Calculated properties

| Compound | Space group | Theory | Result | expt. |
|---|---|---|---|---|
| KRbS | #62 | r2SCAN meta-GGA | total magnetic moment per atom 0.00 μ_B/atom | - |
| D019 Fe3Ga | P63/mmc | r2SCAN meta-GGA | total magnetic moment per atom 1.84 μ_B/atom | - |
| zinc-blende BiGa | - | r2SCAN+rVV10 | ρ_calc 7.34 g/cm^3; energy relative to the most stable decomposition products 5 meV atom⁻¹; atomization energy per atom 2.78 eV atom⁻¹; DOS(E_F) 0.05 per eV per atom | - |
| orthorhombic perovskite MgNaH3 | - | r2SCAN meta-GGA | E_form -0.31 eV atom⁻¹ | formation enthalpy = -145 kJ/mol (from hydrogen's equilibrium pressures) |